First-principles data

formula; space group; case; functional; remark; volume [Å³/atom]; measured
rhombohedral sodium palladium bromide (Na2PdBr6); R-3, No. 148; -; rev-vdW-DF2; -; 27.5; -
orthorhombic Ba2Sr2Se3Te; Pmmm, No. 47; -; DFT (r2SCAN); -; 35.9; -
hexagonal scandium tin phosphide (Sc3SnP2); P63/mmc, No. 194; -; HISS; -; 20.6; -
orthorhombic barium strontium titanium oxide (Ba5SrTi4O14); Amm2, No. 38; at 3 GPa; DFT (PBEsol); -; 13.5; -
PuIn3; Pm-3m; -; DFT (PBEsol); -; 23.8; -
In2B2As3Sb; Fmm2; at 0.5 GPa; DFT (PBEsol); -; 21.2; -
monoclinic Al2InGa5As7Sb; Pm, No. 6; +1% uniaxial strain along [001]; vdW-DF3-opt2; -; 24.8; -
hexagonal barium rhodate; P63/mmc, No. 194; -; DFT (r2SCAN); -; 14.3; -
SmIn2O4Cl; P4/mmm; -; DFT (PBEsol); -; 15.5; -
Ni7Cd; Fm-3m; -; PET-OMat-S (machine-learned potential); -; 11.8; -
W3Ta2TiAl2; Pm; -; hybrid DFT (HSE06); -; 16.0; -
tetragonal tin titanium oxide (Sn2TiO4); P42/mbc, No. 135; -; MACE-MPA-0 (machine-learned potential); -; 15.7; -
MoPtGa; Cmmm; +1% uniaxial strain along [100]; PET-OMat-S (machine-learned potential); -; 15.5; -
tetragonal manganese palladium antimonide (MnPd5Sb); P4/mmm, No. 123; -; DFT-LDA; -; 15.7; -
orthorhombic magnesium mercury zinc telluride (MgHgZn2Te4); Amm2, No. 38; -2% biaxial strain in the (010) plane; hybrid DFT (HSE06); -; 30.9; -
rhombohedral sodium bismuth tantalum oxide (NaBi2TaO6); R3, No. 146; R3 order with 29% unlike pairs; DFT (PBEsol); -; 14.3; -
monoclinic Co-Pt-Al compound CoPtAl2; P21, No. 4; -; DFT (PBEsol); -; 13.2; -
orthorhombic Ru-Co-Ni compound RuCoNi2; Imm2, No. 44; -; PET-OMat-S (machine-learned potential); -; 11.6; -
rhombohedral Ba4ZrTaRu2O12; R-3m, No. 166; -; DFT (r2SCAN); -; 14.3; -
orthorhombic magnesium germanide (MgGe6); Cmcm, No. 63; -; DFT (r2SCAN); -; 21.8; -
CTe2; Ibam; -; r2SCAN+D3(BJ); -; 34.4; -
tetragonal Na2SiMoN4; I-4, No. 82; +3% biaxial strain in the (001) plane; DFT (r2SCAN); -; 13.8; -
rhombohedral Pb2CGe; R3m, No. 160; +0.75% uniaxial strain along [0001]; DFT (r2SCAN); -; 25.3; -
Hf3SSe3Te2; Cm; +0.8% biaxial strain in the (100) plane; r2SCAN+D3(BJ); -; 27.0; -
orthorhombic lanthanum yttrium aluminum oxide (LaYAl2O6); Imm2, No. 44; -; MACE-MPA-0 (machine-learned potential); -; 10.8; -
wurtzite-stannite MgCu2SiS4; -; -0.5% biaxial strain in the (001) plane; hybrid DFT (HSE06); -; 18.8; unstrained MgCu2SiS4 (Pmn21): volume 18.83 Å³/atom (293 K, diffraction)
hexagonal Ba-Rh-Au-Zn compound Ba4Rh2AuZn; P-6m2, No. 187; -; vdW-DF3-opt1; -; 36.0; -
TiNi6Pb; P4/mmm; -; DFT (PBEsol); -; 12.2; -
FeCo3N; Pm-3m; +2.4% uniaxial strain along [110]; PET-OMat-S (machine-learned potential); -; 10.5; -
monoclinic silicon diselenide; P21/c, No. 14; -; rev-vdW-DF2; -; 27.2; SiSe2 (Ibam): volume 28.25 Å³/atom (diffraction)
Fe2PdMn6; C2/m; +0.8% biaxial strain in the (001) plane; DFT (PBEsol); "not the ground state; doubtful"; 11.1; -
Rh3P2; P-4m2; -; DFT (PBEsol); -; 13.6; -